First-principles data

crystal  symmetry  system  functional  remark  highest phonon wavenumber at q = 0 (without LO–TO splitting) [cm-1]  observed
tetragonal YGaGe2  #123  -  LDA  without LO-TO splitting  213  -
TiSi3C4  P-4m2  at 4 GPa  r²SCAN  without LO-TO splitting  890  -
HfPd5  Cmmm  -  MACE-MPA-0 (machine-learned potential)  without LO-TO splitting  187  -
HgO  P3221  +4.5% biaxial strain in the (11-20) plane  r²SCAN+D3(BJ)  without LO-TO splitting  616  -
RbSrSbCl6  P312  on the lattice of RbCaSbCl6  r²SCAN  without LO-TO splitting  249  -
trigonal Ba2CaS3  #164  -  r²SCAN  without LO-TO splitting  274  -
orthorhombic Zr2Ta2C3Si  #44  -  GGA-PBEsol  without LO-TO splitting  656  -
tetragonal CoCu5  #123  uniaxial strain ε = +0.75% along [001]  MEAM (force field)  without LO-TO splitting  220  -
rhombohedral ordered CdSe0.2Te0.8  #160  (0001) in-plane biaxial strain of -1%  GGA-PBEsol  without LO-TO splitting  184  -
KCl  P63/mmc  -  r²SCAN  without LO-TO splitting  162  KCl (Fm-3m): highest zone-centre phonon 145.4 cm⁻¹
cubic ZrIrZnIn  #216  uniaxial strain ε = -1% along [110]  GGA-PBEsol  without LO-TO splitting  195  -
monoclinic Ag2ZnSiO4  #7  uniaxial strain ε = +0.5% along [001]  r²SCAN  without LO-TO splitting  929  -
tetragonal GaAs  #136  (001) in-plane biaxial strain of +3.6%  GGA-PBEsol  without LO-TO splitting  265  unstrained GaAs (F-43m): highest zone-centre phonon 267.5 cm⁻¹ (zone-centre TO phonon)
monoclinic Ca2NiN2  #12  -  r²SCAN  without LO-TO splitting  686  -
triclinic Lu2IClBr4  #1  -  HSE06+D3(BJ)  without LO-TO splitting  243  -
trigonal CsKNaSb  #164  uniaxial strain ε = -1.5% along [11-20]  r²SCAN  without LO-TO splitting  152  -